Computed values

[PET-OMat-S (machine-learned potential)] WSnO5 in Pmc21, +3% biaxial strain in the (100) plane: volume per atom = 18.8 Å³ per atom
[PBE] CrTiC2 in R-3m, -3.6% uniaxial strain along [0001]: volume per atom = 9.0 Å³ per atom
[PBEsol] CoSi in P4/mmm: volume per atom = 10.5 Å³ per atom
[PET-OMat-S (machine-learned potential)] AlPtTa6 in Pm-3: volume per atom = 17.5 Å³ per atom
[r2SCAN] Ta2BaLi2O7 in I4/mmm, -1.5% uniaxial strain along [110]: volume per atom = 12.0 Å³ per atom
[MACE-MPA-0 (machine-learned potential)] HfGeSi2Se8 in P3m1: volume per atom = 52.0 Å³ per atom
[GFN1-xTB (tight binding)] W4Se7Te in P3m1: volume per atom = 18.9 Å³ per atom
[PBEsol] HfZr3O8 in Pmm2: volume per atom = 11.0 Å³ per atom
[PBE] BiSnCuAu in P3m1: volume per atom = 23.0 Å³ per atom
[PBE+U] BaTbMn2O6 in Cmmm: volume per atom = 12.0 Å³ per atom
[GFN1-xTB (tight binding)] Mo3ReS4Se4 in P3m1, -1% biaxial strain in the (0001) plane (remark: doubtful: it relaxed to a cell whose proportions differ from the given one's by over 8%): volume per atom = 18.4 Å³ per atom
[LDA] Sn2Si2CGe3 in R3m: volume per atom = 20.9 Å³ per atom
[PBEsol] 4H-Ag: volume per atom = 16.7 Å³ per atom; vs expt.: volume 18.04 Å³/atom (diffraction)
[SevenNet-l3i5 (machine-learned potential)] rock-salt NbN: volume per atom = 11.0 Å³ per atom; vs expt.: volume 10.47 Å³/atom (diffraction)
[rigid-ion Morse (force field)] Zn2MgO3 in P3m1, P3m1 order with 33% unlike pairs: volume per atom = 11.8 Å³ per atom
[PBE] NaLiTaNbO6 in R3: volume per atom = 11.7 Å³ per atom